Computed values

Crystal	Symmetry	Case	Method	Remark	Computed minimum direct band gap [eV]	measured
tetragonal ordered AlAs0.5Sb0.5	P-4m2	-2% equibiaxial strain in (001)	GGA-PBEsol	-	0.645	-
brucite MgH2O2	P-3m1	-0.5% strain applied along the [11-20] axis	GW (G0W0@PBE)	-	7.476	-
half-Heusler LuPtSb	F-43m	-	GGA-PBEsol	doubtful: the gap is so narrow that the bands may be crossed or inverted	0.122	-
B4 MgO	-	-	GW (G0W0@PBE)	-	5.673	MgO (cubic, Fm-3m): band gap = 7.5 eV
zinc blende ZnS	-	-	GLLB-SC	-	3.767	band gap = 3.54 eV (sphalerite, 298 K)
cooperite (PtS)	-	under an applied pressure of 8 GPa	GW (G0W0@PBE)	-	0.921	PtS (tetragonal, B17, P42/mmc) at ambient pressure: optical gap = 0.8 eV (polycrystal)
chalcopyrite MgGeAs2	-	-	r²SCANh	-	1.635	-
tetragonal GaBAs2	P-4m2	+2.4% equibiaxial strain in (001)	HSE06 hybrid DFT	-	1.367	-
stishovite (SiO2)	P42/mnm	-1.2% strain applied along the [110] axis	GGA-PBEsol	-	5.422	unstrained SiO2 (P42/mnm): optical gap = 8.75 eV (single crystal, 290 K, optical absorption threshold)
trigonal InAl2N3	P3m1	-	DFT-LDA	-	1.328	-
zinc blende BeSe	-	under an applied pressure of 6 GPa	HSE06@PBE	-	5.959	BeSe (zincblende, F-43m) at ambient pressure: smallest direct gap = 5.5 eV (direct gap at zone centre)
orthorhombic Sc2InAlN4	Cmmm	-	HSE06 hybrid DFT	-	2.073	-